| compound | symmetry | system | observed | theory | remark | result |
|---|---|---|---|---|---|---|
| β-SrCN2 | - | - | - | HSE | - | calculated least direct gap 5.36 eV; calculated band gap with spin-orbit coupling 4.37 eV |
| Ga2AlN3 | Imm2 | (100) surface | - | GGA-PBEsol | - | surface energy 2.1 J/m2 |
| titanium ruthenium oxide TiRu3O8 | Immm, orthorhombic | (010) facet | - | r²SCAN | - | adsorption energy of CO by r2SCAN -1.434 eV |
| Ba3Pt8Tl | R3m | (01-15) surface | - | r²SCAN | - | surface energy 1.0 J/m2 |
| AgSeO3 | C2/m, monoclinic | - | - | r2SCAN+rVV10 | - | exfoliation energy 20.62 meV/Å² |
| ZrTaNi6 intermetallic | Pmma, orthorhombic | (010) facet, non-spin-polarized | - | r²SCAN | - | surface energy 2.6 J/m2 |
| Ag2CuAsSe4 | I-42m | (110) surface | - | r2SCAN+rVV10 | - | surface energy 0.3 J/m2 |
| palladium beryllium antimonide Pd6BeSb2 | P-62m, hexagonal | - | - | r²SCAN | - | calculated band gap 0.0 eV |
| calcium bismuth oxide Ca4Bi2O | I4/mmm, tetragonal | - | - | r2SCAN+rVV10 | - | elongation of the equilibrium shape 1; flatness of the equilibrium shape 1.51; share of the equilibrium shape on its main form of face 40 %; mean surface energy of the equilibrium shape 0.753 J/m²; formation energy of a 5 nm particle -1.591 eV per atom; sphericity of the equilibrium shape 0.89 |
| strontium titanium oxide Sr3TiO5 | I4/mcm, tetragonal | - | - | r2SCANh | - | volume 15 Å³/atom |
| Y2Ni2In intermetallic | P4/mbm, tetragonal | (201) facet, non-spin-polarized | - | r²SCAN | - | surface energy 1.2 J/m2 |
| barium aluminum silicide BaAl2Si2 | Pnma, orthorhombic | - | volume = 23.12 Å³/atom (10 K, diffraction) | r²SCAN | - | volume 23 Å³/atom |
| NaAlH4 | I41/a | - | formation enthalpy = -115.5 kJ/mol, or -0.1995 eV/atom (298 K) | HSE | - | formation energy -0.2 eV/atom |
| aluminum hafnium nitride Al8Hf24N15 | P3m1, trigonal | non-spin-polarized | - | r²SCAN | - | volume 15 Å³/atom |
| hafnium tantalum germanide Hf5TaGe4 | P4/m, tetragonal | - | - | r²SCAN | - | volume 18 Å³/atom |
| AgMg2GaSe4 | I-42m | - | - | HSE | - | calculated least direct gap 2.48 eV; calculated band gap with spin-orbit coupling 2.39 eV; density 4.37 g/cm³; energy above competing phases 3 meV/atom |
| L12 NbZn3 | Pm-3m | - | volume = 15.22 Å³/atom (diffraction) | r²SCAN | - | volume 15 Å³/atom |
| TiFeNi14 intermetallic | P4/mmm, tetragonal | - | - | r²SCAN | - | formation energy -0.1 eV/atom |
| Ni2SbSe2 | P63/mmc | - | - | r2SCAN+rVV10 | - | bulk modulus 64 GPa |
| Ta2W5 intermetallic | R-3m, rhombohedral | (11-20) facet | - | LDA | - | work function 5.0 eV |
| lanthanum arsenide La3As4 | I-43d, cubic | (310) facet | - | r²SCAN | - | surface energy 0.4 J/m2 |
| LiBiP4O12 | C2/c, monoclinic | - | - | HSE | - | calculated band gap 6.9 eV |
| RuRh intermetallic | P-6m2, hexagonal | - | - | r²SCAN | - | net magnetic moment 0.0 μB/atom |
| MgZn2-type BaMg2 | - | (10-10) facet | - | r²SCAN | - | surface energy 0.5 J/m2 |
| scandium carbide Sc3C | P-3m1, trigonal | (01-12) facet | - | r2SCAN+rVV10 | - | surface energy 1.4 J/m2 |
| praseodymium indium germanide Pr2InGe2 | P4/mbm, tetragonal | (110) facet | - | r²SCAN | - | surface energy 0.9 J/m2 |
| titanium tin nitride Ti3SnN | Pm-3m, cubic | - | - | r²SCAN | - | density 6.17 g/cm³; energy above competing phases 96 meV/atom; cohesive energy 5.40 eV/atom; states at Fermi level 0.74 per eV per atom |
| pyrite-type GeN2 | Pa-3, cubic | substitutional vanadium on the germanium site | - | r2SCAN, against HSE06's band edges | - | defect's donor level, below the conduction-band bottom 3.57 eV; defect's acceptor level, above the valence-band top 1.01 eV; defect's deepest level, from the nearer band edge 1.10 eV |
| potassium zinc fluoride K4Zn3F10 | I4/mmm, tetragonal | - | - | r2SCAN+rVV10 | - | net magnetic moment 0.0 μB/atom |
| barium magnesium germanide BaMg4Ge2 | P4_2/mnm, tetragonal | - | - | r²SCAN | - | bulk modulus 46 GPa |
| NaCl-type MnTe | - | (211) facet | - | r²SCAN | perhaps lowered by a distortion | surface energy 0.4 J/m2 |
| lanthanum vanadium oxide LaV3O9 | P2_1/m, monoclinic | (111) facet | - | RPBE | relaxed again to a volume 9% larger than its try's | adsorption energy of H by RPBE -0.28 eV |